When ordered Cd0.5Zn0.5Se0.5Te0.5 in P3m1 (biaxially strained by -1.5% in the (0001) plane) is calculated with DFT-HSE06, the computed band gap Eg is 1.02 eV.
When BiGaF6 in R-3 is calculated with DFT-r2SCAN, the min. optical phonon freq. at Γ (imag. as negative) is 107.8 1/cm, the average ε∞ is 2.558, the n∞ (orientational average) is 1.599 and the optical anisotropy Δn (ne − no) is 0.019.
When CsHSe in P-1 is calculated with AFQMC, the E_coh is 2.779 eV/atom.
We ran rVV10 on HfSeTe in C2/m (remark: without LO-TO splitting) and found that its highest Γ-point phonon frequency is 193 1/cm.
We ran DFT-PBEsol on ZnGa3Ge4 in Imm2 and found that its density is 6.493 g/cm3, its mean nearest-neighbour (NN) spacing is 2.685 angstrom, its lattice parameter a is 5.513 angstrom, its unit-cell parameter b is 9.094 angstrom, its unit-cell parameter c is 5.765 angstrom and its average distance from the Ge site to the atoms in its nearest-neighbour shell is 2.981 angstrom.
We ran PET-MAD-S 1.6 (machine-learned potential) on HgS in Pmmn and found that its average volume per atom is 28.5 Å3/atom. Experiment gives HgS (F-43m) a volume of 25.05 Å³/atom (diffraction).
We ran DD-RSH-CAM on AlB2As3 in P3m1 and found that its computed direct band gap is 1.601 eV.
We ran sX-LDA on CuFeBa4O6 in C2/m (remark: doubtful) and found that its computed band gap Eg is 0.00 eV.
When NiB2 in P63/mmc is calculated with PET-MAD-S 1.6 (machine-learned potential) (remark: without LO-TO splitting), the highest Γ-point phonon frequency is 681 1/cm.
When LiBSe2 in I-42d is calculated with DFT (LDA), the average volume per atom is 16.9 Å3/atom.
We ran OFR2 on Ti2V in P-3m1 and found that its ΔEf is 0.12 eV/atom.
We ran vdW-DF-C09 on TiSe2Br2 in C2/m and found that its reciprocal of the direction-averaged inverse hole effective mass is 1.468 m0.